DFT results

Formula & Space group & Case & experiment & Theory & Remark & Result \\
\hline
GaN (wurtzite), Yb content 4.17% of cation sites & - & zero external stress, random alloy modelled by one Ga46Yb2N48 SQS & - & r²SCAN+rVV10 & - & cell volume divided by the number of cation sites 23.02 Å^3; c/a lattice parameter ratio 1.624; mean internal coordinate u 0.3775 \\
β-silicon carbide & - & interstitial Au atom (Au_i) & - & HSE06 & - & nearest-neighbor Au-C distance (charge state +1) 2.05 Å \\
[1-100] symmetric tilt grain boundary with (11-22) boundary plane in hcp Ti & - & - & - & r2SCAN & not checked against measurements & Griffith work of fracture of the perfect crystal on the boundary planes 4.27 J/m2 \\
an extra H atom in amorphous MoN & - & in one cell, at the highest saddle of the easiest endless path, with nearby atoms Mo 1.70, Mo 1.76, Mo 1.78, N 1.92 Å away, without zero-point energy & - & RPBE on rescaled r²SCAN geometries & not checked against measurements; for H in metallic glasses such barriers are mostly above the measured ones; a learned potential made the glass & permeation activation energy (per atom, referenced to gas-phase H2) 1.30 eV; diffusion activation energy 1.37 eV \\
α-alumina & - & Al vacancy (VAl), charge -2, spin 1/2, about C1 symmetry, nucleus: Al with 6 O at 1.84 to 1.99 Å, 1.99 Å from the atom with the most spin & - & HSE06 & the isotropic part lacks core polarization & aluminum-27 A-tensor principal value closest to zero -10.1 MHz; ²⁷Al principal hyperfine constant A_ii (middle in magnitude) -12.9 MHz; ²⁷Al principal hyperfine constant A_ii (largest in magnitude) -13.1 MHz \\
amorphous HfO2 with 6.7 OH per nm² & - & reaction CH3O3S* + H2O → MeSO3H + OH* at a full inhibitor layer of methanesulfonic acid (bound by MeSO3H + OH* → CH3SO3* + H2O; 4.2 per nm²), 1.19 nm² cell & - & rev-vdW-DF2//r²SCAN+rVV10 & r2SCAN+rVV10 missed its lab check on layers' densities and losses; one patch of a glass that a learned potential made & E(separated products) − E(separated reactants) 0.66 eV \\
gas-phase reaction Ga(OEt)3 + H2S → Ga(OEt)2(SH) + EtOH & - & - & - & CCSD(T)//PBE0-D3(BJ) & not checked against measurements & reaction enthalpy change, ΔH_rxn (298 K) -29.8 kJ mol⁻¹ \\
wurtzite ZnO & P63mc & Pd on Zn's site, net spin 3 μB at charge +1 and 2 μB at charge 0 & - & DD-r²SCAN + one-dimensional multiphonon theory with HSE06 coupling & from an extrapolated curve; other routes probably dominate; such values missed their lab check badly, and real capture can be far faster & direct nonradiative multiphonon electron capture cross section at T = 300 K, initial charge state +1 4.4e-20 cm² \\
rhodium aluminide (RhAl) & Pm-3m, No. 221 & Rh vacancy (VRh) & - & RPBE + dilute-defect thermodynamics & the same calculation in r2SCAN missed its lab check on diffusion in compounds & effective formation energy at 300 °C in the stoichiometric crystal 0.76 eV; effective defect formation energy E_f,eff from the local Arrhenius slope of concentration at 300 °C, off-stoichiometric with 0.2 at.% excess Al 0.00 eV; effective defect formation energy E_f,eff from the local Arrhenius slope of concentration at 300 °C, off-stoichiometric with 0.2 at.% excess Rh 1.52 eV \\
dissociation of adsorbed CH3CH(CH3)NC(CH3)(O)NCH(CH3)CH3 into adsorbed CH3CH(CH3)NC(CH3)(O)NC(CH3)CH3 and H on Co(0001) & - & - & - & r²SCAN+rVV10//rev-vdW-DF2 & not checked against measurements & ΔE_rxn (species adsorbed separately) -0.06 eV \\
single In-for-Ta substitution 1.3 Å under the terminating Al plane of Al3Ta(110) & - & optimized geometry has In off its nominal site & - & rev-vdW-DF2 & this method missed its lab check on pure metals & In-on-Ta defect formation energy E_f (chemical potentials: gas-phase InH3 − 3/2 H2 for In, elemental solid for Ta) -0.68 eV; ΔE_seg (this site minus the equivalent site at 4.0 Å depth) -1.06 eV \\
silicon (Si) & - & substitutional Ag dopant (AgSi), charge -2, spin 1/2, about C1 symmetry, nucleus: Si with 4 Si at 2.34 to 2.37 Å, 5.92 Å from the atom with the most spin & - & PBEsol on HSE06 geometries & - & spin-up minus spin-down electron count in the atom's Voronoi cell 0.020 electrons \\
α-cristobalite SiO2(101) surface with 4.9 NH2/nm² & - & gain peak (mostly the N-H stretch of weakly hydrogen-bonded NH bonded to two Si) in the infrared difference spectrum (after less before, reacting groups only, field normal to the surface, 20 cm-1 line width) of the step N-H* + SiMe3(NMe2) → N-SiMe3* + HNMe2, A_cell = 1.6 nm² & - & r²SCAN+rVV10 & not checked against measurements; one of several forms of this termination; the product may have lower forms & IR intensity gain per cell, expressed as a single line of equal peak height 3.5 km/mol \\
reaction MoCp(CO)2(NO)* → MoCp(CO)(NO)* + CO* on Mo(110) & - & - & - & harmonic transition-state theory on rev-vdW-DF2 & this method missed its lab check on barriers; it probably has a faster way to split & base-10 logarithm of the forward reaction rate constant in s⁻¹ at 200 °C 7.5; base-10 logarithm of the forward reaction rate constant in s⁻¹ at 300 °C 8.5; base-10 logarithm of the forward reaction rate constant in s⁻¹ at 400 °C 9.2; log10 of the reverse reaction rate per site in s⁻¹ at unit coverages and 300 °C 6.7; log10 of the reaction probability per gas-surface collision at 300 °C 0.0 \\
V2B3 & Cmcm & axes c < a < b & a = 3.06, b = 18.429, c = 2.984 Å (diffraction, on the paper's own axes) & r2SCAN & - & lattice parameter a 3.022 Å; unit-cell parameter b 18.333 Å; c 2.969 Å \\
wurtzite AlN & P63mc & interstitial H next to interstitial H, charge -1, spin 1/2, about C3v symmetry, nucleus: Al with 4 N at 1.87 to 1.90 Å and 1 H at 2.00 Å, 2.0 Å from the atom with the most spin, mean of 3 alike & - & PBEsol on HSE06 geometries & this charge is never the stable one; the isotropic part lacks core polarization & isotropic component of the aluminum-27 hyperfine interaction -1.53 MHz; axial part b of the aluminum-27 hyperfine interaction (A∥ = A_iso + 2b) 1.30 MHz \\
gas-phase reaction Mo(MeCp)(CO)2(NO) + Si(OH)(NH2)3 → Mo(OSi(NH2)3)(CO)2(NO) + MeCpH & - & second reactant: a molecular model of a silanol on nitride; surface modeled: silicon nitride; MeCpH: 1-methylcyclopentadiene & - & PBE0-D3(BJ)//ωB97X-D3(BJ) & not checked against measurements; the new group bends back onto the metal, which a surface may not allow & enthalpy change from reactants to products at 298 K 78.2 kJ mol⁻¹ \\
aqueous cleavage of the Si-O bond of Si(CH3)3-OSi(OH)3 (a cluster model of a silylated oxide or low-k film) by HO2⁻ (keeping its O-O bond) & - & associative attack at 1 molar etchant, with 3 more water molecules included explicitly & - & ωB97M-V/SMD//B3LYP-D4 & this method missed its lab check & ΔG of the reactant complex vs. separated reactants (25 °C) -14.6 kJ mol⁻¹; Gibbs free energy change for forming the intermediate adduct from the separated reactants at 25 °C 47.6 kJ mol⁻¹; G_rel(TS2) at 25 °C (Si–O bond rupture, isolated reactants = 0) 59.0 kJ mol⁻¹; G(product complex) − G(separated reactants) at 25 °C 5.4 kJ mol⁻¹ \\
HfAl2O5 (amorphous) & - & reaction Hf-O + H2O → Hf-OH + H-O of one molecule with one Hf-O bond, at one 2.07 Å bond picked for a low transition state, with the attacked Hf bonded to 7 O, and the leaving O to 2 Al and 1 Hf at angles of 103° and 104° to the bond, before the molecule comes & - & r²SCAN+rVV10 & a learned potential made the glass & QTAIM charge of the attacked Hf center 2.62 e; Bader charge on the leaving O atom -1.53 e \\
ZrO2 (polar orthorhombic, No. 29) doped with Gd and Ta on 12.5% and 12.5% of the cation sites respectively & - & cell relaxed to zero stress, single Zr24Gd4Ta4O64 SQS, all units switched together through Pbcm, oxygen penetrating the cation planes & - & r²SCAN+rVV10 & - & average relative displacement of anions and cations on polarization reversal 0.710 Å; average dynamical charge per anion along the switching path -2.02 e \\
4H polytype of SiC (P6₃mc) with nitrogen substituted for 2.08% of its silicon atoms (1.0×10²¹ dopants per cm³) & - & neutral dopant in a periodic supercell, hexagonal site with 4 C neighbors, undoped r2SCAN lattice parameters, 3m site symmetry, without SOC & - & TASK on r²SCAN geometries & not checked against measurements; another form is close in energy, and other methods may prefer it & calculated mean energy of the lowest minority-spin impurity band in the gap (above the valence band edge) 0.28 eV; calculated bottom of the lowest minority-spin impurity band in the gap (above the valence band edge) 0.10 eV; calculated top of the lowest minority-spin impurity band in the gap (above the valence band edge) 0.50 eV; degree of occupation of the lowest minority-spin impurity band in the forbidden gap 100 %; share on N of the lowest minority-spin impurity band in the gap 20 %; percentage of the lowest-energy minority-spin dopant-induced gap band residing on atoms next to nitrogen 27 % \\
reaction Cu(P(CH3)3)(acac)* → Cu(P(CH3)3)* + acac* on Al-terminated θ-CuAl2(001) & - & acac: acetylacetonate & - & RPBE//rev-vdW-DF2 & a bond is so stretched that an adsorbate may be little more than its pieces; the barrier may be too low, as DFT didn't follow the whole path & activation energy from the adsorbed reactant 0.17 eV \\
amorphous Ga-Zn oxide (Ga:Zn = 1:2) & - & O atom (bonded to 4 Zn; 3.86 Å from the defect) at interstitial H (charge -1; as a hydroxyl; nearest metals Zn at 2.4 Å, Ga at 2.5 Å, Zn at 2.5 Å, Zn at 2.5 Å and Ga at 3.0 Å) & - & HSE06 on r²SCAN geometries & such values missed their lab check; a learned potential made the glass; metals trap two of the electrons, and in HSE06 such forms are almost never as stable as charge +1 & ¹⁷O quadrupolar coupling constant C_Q -1.86 MHz \\
a-InGaZnO4 (cooling rate 3 K/ps) & - & Ga atom (neighbours O at 1.82, 1.86, 1.87 and 1.90 Å; nearest metal Zn at 2.98 Å; 4.54 Å from the defect) at an O vacancy (charge +1; the missing O was bonded to 1 Ga and 2 Zn; nearest metals Ga at 1.8 Å, Zn at 2.1 Å, Zn at 2.1 Å, Zn at 3.2 Å and Zn at 3.5 Å) & - & HSE06 on r²SCAN geometries & a learned potential made the glass; this form is never the stable one in HSE06 & spin-up minus spin-down s-electron count in the atomic PAW sphere 0.004 electrons; p-projected spin density integrated over the atomic PAW sphere 0.003 electrons; d-projected spin population within the atomic PAW sphere 0.001 electrons \\